Simulation summary

When ordered Ga0.625Al0.375S (P3m1, no. 156) is calculated with PET-OMat-S+D3(BJ) (machine-learned potential), the ΔHf is -0.80 eV atom⁻¹.
When KI3 (I4/mmm, no. 139) is calculated with PBEsol, the ΔHf is -0.84 eV atom⁻¹. Experiment gives KI3 (phase not stated) a formation enthalpy of -320.5 kJ/mol (298 K).
When ordered W0.5Mo0.5 (R-3m, no. 166) is calculated with PBE, the ΔHf is 0.39 eV atom⁻¹.
When HfZr3Se8 (Pmmm) is calculated with PBEsol (remark: doubtful: it includes the strain energy of another functional's geometry), the ΔHf is -1.02 eV atom⁻¹.
When TiTaS4 (P-6m2, no. 187) is calculated with rev-vdW-DF2 (remark: doubtful: it includes the strain energy of another functional's geometry), the ΔHf is -1.27 eV atom⁻¹.
We ran RPBE on ScBa2NbO6 (Amm2) (remark: doubtful: it includes the strain energy of another functional's geometry) and found that its ΔHf is -3.02 eV atom⁻¹.
When NaYF2I2 (R3m, no. 160) is calculated with SevenNet-l3i5+D3(BJ) (machine-learned potential), the ΔHf is -2.53 eV atom⁻¹.
When ordered AlSb0.25As0.75 (Pmm2, no. 25) is calculated with PET-OMat-S (machine-learned potential), the ΔHf is -0.38 eV atom⁻¹.
We ran r2SCAN+D4 on cubic K3Bi (Fm-3m) (remark: doubtful: it includes the strain energy of another functional's geometry) and found that its ΔHf is -0.48 eV atom⁻¹. As measured, K3Bi (P63/mmc) has a formation enthalpy of -226.5 kJ/mol, or -0.5869 eV/atom.
When RhNi2 (P-3m1, no. 164) is calculated with r2SCAN (remark: doubtful: it includes the strain energy of another functional's geometry), the ΔHf is 0.05 eV atom⁻¹.
We ran WC on Ga3PAs2 (P3m1, no. 156) and found that its ΔHf is -0.33 eV atom⁻¹.
We ran PET-OMAD-S (machine-learned potential) on GaCBr (P-3m1, no. 164) (remark: doubtful: it includes the strain energy of another functional's geometry) and found that its ΔHf is 0.05 eV atom⁻¹.
When ZrMoC2 (R-3m) is calculated with r2SCAN (remark: doubtful: it includes the strain energy of another functional's geometry), the ΔHf is -0.55 eV atom⁻¹.
We ran PBE on PbZnTe2 (P3m1, no. 156) and found that its ΔHf is -0.32 eV atom⁻¹.
We ran PBE on ordered InP0.5Sb0.5 (P-4m2, no. 115) and found that its ΔHf is -0.13 eV atom⁻¹.
We ran revTPSS on PtSi (F-43m) and found that its ΔHf is -0.22 eV atom⁻¹. As measured, PtSi (Pnma) has a formation enthalpy of -120 kJ/mol (298.15 K).
We ran PBEsol on Nb2CSi (R-3m) and found that its ΔHf is -0.50 eV atom⁻¹.
When NbFeGe (Ima2) is calculated with PBE, the ΔHf is -0.35 eV atom⁻¹.
When IrCo3Si4 (Pm, no. 6) is calculated with MACE-MPA-0 (machine-learned potential), the ΔHf is -0.56 eV atom⁻¹.
We ran SevenNet-0 (machine-learned potential) on ScAlO3 (R32) (R3 order with 29% unlike pairs) and found that its ΔHf is -3.25 eV atom⁻¹.
When VPt3 (Pm-3m, no. 221) is calculated with LDA (remark: doubtful: it includes the strain energy of another functional's geometry), the ΔHf is -0.45 eV atom⁻¹. In the lab, VPt3 (I4/mmm) shows a formation enthalpy of -110 kJ/mol (direct synthesis calorimetry at 1473 K).
When InBSb2 (R3m, no. 160) is calculated with PBE+D3 (remark: doubtful: it includes the strain energy of another functional's geometry), the ΔHf is 0.41 eV atom⁻¹.
We ran SCAN on ordered CdS0.5Te0.5 (P3m1, no. 156) and found that its ΔHf is -0.58 eV atom⁻¹.
We ran PBEsol on LuTaO4 (Cmmm, no. 65) and found that its ΔHf is -3.21 eV atom⁻¹.